Computed values

OFR2 gives hexagonal Ta4AlC3 [P63/mmc] (remark: the same as without the splitting, since it is a metal in OFR2) a maximum Gamma-point phonon wavenumber with the LO-TO correction of 673 1/cm.
HSEsol predicts that inverse spinel NiFe2O4 [Imma] (remark: in the model cell's axes, which needn't be the real crystal's) has a c11 of 342 GPa, a c12 of 142 GPa, a c13 of 163 GPa, a c33 of 293 GPa, a c44 of 88.8 GPa and a c66 of 65.6 GPa.
DFT (PBE) predicts that cubic GdPd3 [Pm-3m] has a formation enthalpy of -0.84 eV/atom. In experiments on GdPd3 (Pm-3m), the formation enthalpy is -319 kJ/mol (powder, direct synthesis calorimetry).
PBE+D3 gives calcite-type GaBO3 [R-3c] a volume per atom of 8.8 A^3/atom. As measured, it has a volume of 8.53 Å³/atom (100 K, diffraction).
optB86b-vdW predicts that post-perovskite CaPtO3 has a formation enthalpy of -1.78 eV/atom.
r²SCANh predicts that AgCd2GaS4 [Pmn21] has a unit-cell parameter a of 8.176 Å, a lattice parameter b of 6.922 Å and a lattice constant c of 6.622 Å. Experiment gives it a = 8.139, b = 6.939, c = 6.601 Å (293 K, diffraction, on the paper's own axes).
HSEsol gives hexagonal Os [P63/mmc] a c33 of 999 GPa, a c44 of 314 GPa and a c66 of 306 GPa. In experiments on it, the C33 is 819.9 GPa (single crystal, 300 K), the C44 is 259.2 GPa (single crystal, 300 K) and the C66 is 268 GPa (single crystal).
optB86b-vdW gives hexagonal Mn2Mo3O8 [P63mc] a formation enthalpy of -1.96 eV/atom.
BEEF-vdW gives coloradoite (HgTe) a formation enthalpy of -0.03 eV/atom. Experimentally, it has a formation enthalpy of -7.6 kcal/mol (298 K).
BEEF-vdW, with its ensemble's spread predicts that B2 TmAu has a formation enthalpy of -0.85 eV/atom.
rVV10 predicts that frankdicksonite (BaF2) has a volume per atom of 20.0 A^3/atom. Measurements on BaF2 (Fm-3m) find a volume of 19.86 Å³/atom (diffraction).
rVV10 gives tetragonal Tl2Ba2CaCu2O8 [I4/mmm] a compressional wave velocity vp of 4.64 km/s, a vT of 2.54 km/s and a T_Debye of 339 K. Measurements on it find a Debye temperature of 254 K (Tl-2212, polycrystal, calorimetric, low-temperature limit, low-temperature specific heat).